First-principles data

| Formula | Space group | System | Functional | Remark | Result | measured |
|---|---|---|---|---|---|---|
| rhombohedral In₂O₆Zn₃ | R3m | - | HSE | - | density 6.170 g/cm³; mean distance to the nearest neighbour 2.002 Å; lattice constant a 3.408 Å; lattice constant c 41.90 Å; mean distance from the Zn site to its 4 nearest neighbours 2.024 Å | - |
| rhombohedral CoGa | R-3m | - | HSE | - | theoretical band gap 0.00 eV | - |
| rhombohedral MgSe₂Te₃Zn₄ | R3m | uniaxial strain ∥ [1-100]: -2% | HSE | - | lowest optical phonon at the zone centre (negative if imaginary) 28.09 cm⁻¹ | - |
| orthorhombic TaW | Cmmm | - | r²SCAN | - | lattice constant a 3.233 Å; lattice constant b 4.611 Å; lattice constant c 4.522 Å; density 17.97 g/cm³; mean distance to the nearest neighbour 2.779 Å | - |
| cubic lithium hexafluoroarsenate (LiAsF₆) | Fm-3m | in the LiPF₆ lattice | HSE | - | theoretical smallest direct gap 8.440 eV | - |
| BaFe2PAs | I4mm | - | PET-OMat-S (machine-learned potential) | - | formation energy -0.68 eV/atom | - |
| tetragonal Br₂CsF₂Rb | I4mm | - | r²SCAN | - | lowest optical phonon at the zone centre (negative if imaginary) 36.01 cm⁻¹; mean electronic relative permittivity 2.716; long-wavelength refractive index (mean over directions) 1.648; birefringence (extraordinary less ordinary index) 0.400 | - |
| tetragonal Cd₄S₂SeTe | I-42m | - | OFR2 | - | theoretical smallest direct gap 0.773 eV | - |
| rhombohedral N₂SrTa | R-3m | - | PET-OMat-S (machine-learned potential) | without LO-TO splitting | highest zone-center phonon 560 cm-1 | - |
| rhombohedral Ga₅P₃Sb₂ | R3m | - | PET-OMAD-S (machine-learned potential) | - | shear modulus (Hill average) 35.04 GPa; Young's modulus (Hill average) 89.07 GPa; elastic constant C11 114.0 GPa; elastic constant C12 40.69 GPa; elastic constant C13 35.65 GPa; elastic constant C33 132.3 GPa | - |
| hexagonal indium monotelluride (InTe) | P-6m2 | - | r²SCAN+D3(BJ) | - | volume 36.0 Å³/atom | InTe (Fm-3m): volume 29.22 Å³/atom (diffraction) |
| tetragonal Cl₂K | I4/mmm | in the RbCl₂ lattice | MACE-MPA-0 (machine-learned potential) | without LO-TO splitting | highest zone-center phonon 373 cm-1 | - |
| monoclinic I₄KPbTl | Cm | - | evGW@r²SCAN | - | theoretical band gap 3.84 eV | - |
| cubic AsHTi | F-43m | - | GGA-PBEsol | - | formation energy -0.01 eV/atom | - |
| tetragonal Ni₃Sb | I4/mmm | - | GGA-PBEsol | - | volume 12.4 Å³/atom | Ni3Sb (Pmmn): volume 13.02 Å³/atom (diffraction) |
| hexagonal AuRbTe | P6₃/mmc | - | mBEEF | - | volume 34.2 Å³/atom | volume 32.81 Å³/atom (diffraction) |